GGA-PBEsol predicts that ScZn2 in I4/mmm, tetragonal has an elastic Debye temperature θ_D of 366.5 K.
GGA-PBE gives a sheet of Sb2SeTe2 an electron affinity χ of 4.38 eV.
vdW-DF-cx gives NbReS2Se2 in R3m an average DOS within approximately ±0.2 eV of the Fermi level of 0.664 states/eV per atom.
r²SCAN predicts that LaAlO3 in Imma, orthorhombic (remark: doubtful: it includes the strain energy of another functional's geometry) has an energy relative to the Pm-3m phase of -1.86 meV atom⁻¹.
PET-OMat-S (machine-learned potential) predicts that AlTaO4 in Cmc21 (-3% uniaxial strain along [001]) has a volume per atom of 12.0 Å^3/atom. In the lab, unstrained AlTaO4 (C2/m) shows a volume of 11.73 Å³/atom (diffraction).
rev-vdW-DF2 gives h-BN in P63/mmc (+1.5% shear strain between [11-20] and [1-100]) (remark: without LO-TO splitting) a highest Γ-point phonon frequency of 1355 cm^-1. In the lab, unstrained BN (hexagonal, AA' stacking, P63/mmc) shows a highest zone-centre phonon of 1367 cm⁻¹ (infrared spectroscopy).
PET-OMat-S (machine-learned potential) gives Cd2SSe in P-4m2 (+3% biaxial strain in the (001) plane) an E_strain of 6.721 meV atom⁻¹ and a ⟨σ_∥⟩ (tension positive) of 1.295 GPa.
PET-OMat-S (machine-learned potential) predicts that ScGa2N3 in P3m1 has a second-order elastic constant C44 of 45.70 GPa, a Hill-averaged Poisson ratio of 0.300, an isotropic aggregate V_P of 6.994 km s⁻¹, a transverse elastic wave velocity in the polycrystal of 3.737 km s⁻¹ and an elastic Debye temperature θ_D of 532.0 K.